With r2SCAN, we obtain for tetragonal InCu<sub>2</sub>BSe<sub>4</sub> [I-4, #82] a lattice constant a of 5.513 Å and a lattice constant c of 10.84 Å.

Calculations on monoclinic Cu<sub>3</sub>TlSe<sub>2</sub> (110) [C2/m, #12] (11.1 Å thick film) with HSE06 yield a mean distance to the nearest neighbour of 2.511 Å, a distance between the film's outermost nuclei of 11.06 Å and a shortest distance between two atoms of 2.274 Å.

With PET-MAD-S 1.6 (machine-learned potential), we obtain for rhombohedral In<sub>2</sub>Mg<sub>2</sub>Sr<sub>2</sub>Ba [R-3m, #166] a lowest optical phonon at the zone centre (negative if imaginary) of 53.92 cm⁻¹.

Calculations on orthorhombic AgNaN<sub>2</sub>O<sub>4</sub> [Fdd2, #43] with r2SCAN yield a lattice constant a of 7.417 Å, a lattice constant b of 11.02 Å and a lattice constant c of 10.59 Å. Measurements on AgNaN2O4 (Fdd2) find a = 7.913, b = 10.857, c = 10.721 Å (diffraction, on the paper's own axes).

Calculations on Rh substituting for Pt (site 2 of 2) in HfSnPt2Se8 [P2/m] (1 in 4) with PET-OMat-S (machine-learned potential) (remark: doubtful: it includes the strain energy of another functional's geometry) yield a substitution energy of -0.02 eV.

Calculations on substitutional zinc on the indium site (ZnIn) in a sheet of InCl<sub>3</sub> (indium(III) chloride) (substitution level 1/8) with PBEsol yield a net spin moment of the cell of 1 μB and a largest spin moment on one atom of 0.060 μB.

Calculations on tetragonal ordered LiAl<sub>0.5</sub>Ga<sub>0.5</sub>Te<sub>2</sub> [I-4, #82] with LDA yield a computed band gap of 1.63 eV.

With r2SCAN, we obtain for Ca4ZnAl [P4/mmm] a lattice constant a of 3.725 Å and a lattice constant c of 13.31 Å.

With HLE17, we obtain for substitutional gallium on the copper site (GaCu) in β-CuPd (Ga doping level: 12.5%) a density of states within about 0.4 eV of the Fermi level of 0.201 states/eV per atom.

Calculations on the (010) surface of SrMg5Pd2 [Immm] (8.2 Å film) with SevenNet-0 (machine-learned potential) yield a surface energy of 0.52 J/m².

With HSE06, we obtain for a neutral hafnium monovacancy (VHf) (14-fold site) in tetragonal ordered HfPdCuIn<sub>0.5</sub>Ga<sub>0.5</sub> [P-4m2, #115] (32-site supercell) a density of states within about 0.4 eV of the Fermi level of 0.310 states/eV per atom.

With r2SCAN, we obtain for the (111) surface of Mg6Ga2N [Fm-3m] (19.8 Å film) a mean distance to the nearest neighbour of 2.317 Å, a distance between the film's outermost nuclei of 17.46 Å and a shortest distance between two atoms of 2.112 Å.